First-principles data

Crystal; Symmetry; Case; Theory; Remark; Computed minimum direct energy gap [eV]; measured
cubic LiTiRhGe; F4̄3m; with the lattice vectors of LiHfRhGe; HSE06; -; 2.168; -
SnSi3; P3m1; -3% uniaxial strain along [0001]; GW (G₀W₀@r2SCAN); doubtful; 0.548; -
triclinic AgGaP₂Se₅S; P1; -; evGW0@r2SCAN; -; 1.987; -
monoclinic Tl₃TeBr; C2/m; with the lattice vectors of Tl₃TeCl; r2SCAN+rVV10; -; 1.008; -
TiO₂(B); -; +1% [010] uniaxial strain; SCAN0; -; 5.637; unstrained TiO2 (anatase, I41/amd): smallest direct gap 3.98 eV (experiment quoted from earlier work)
orthorhombic ordered W₀.₂₅Mo₀.₇₅Te₂; Imm2; +3% equibiaxial strain in (010); HSE06; -; 1.067; -
MgCdZnS3; R3m; -1% uniaxial strain along [11-20]; HSE12s; -; 2.947; -
Pb2HgS2Se; P-3m1; -; DSH+SOC; -; 0.747; -
monoclinic HfZrS₃Se; Pm; +2% strain along [001], no Poisson relaxation; rVV10; -; 0.894; -
tetragonal ordered Sc₀.₇₅Ga₀.₂₅N; I4/mmm; -; LDA; -; 0.432; -
rhombohedral KLi₆BiO₆; R3̄m; -; r2SCAN+rVV10; -; 2.180; -
orthorhombic Al₂NP; Pmn2₁; at a pressure of 6 GPa; B3LYP; -; 1.721; -
cubic AlB₃N₄; P4̄3m; -; GFN1-xTB (tight binding); -; 5.229; -
orthorhombic RbLi₅H₄At₂; C222; -; GGA-PBEsol; -; 3.259; -
orthorhombic Si₂CN₄; Aea2; +1% equibiaxial strain in (001); SCAN0; -; 6.909; -
trigonal HfZr₂S₂Se₄; P3m1; +1.5% equibiaxial strain in (0001); TASK; -; 1.710; -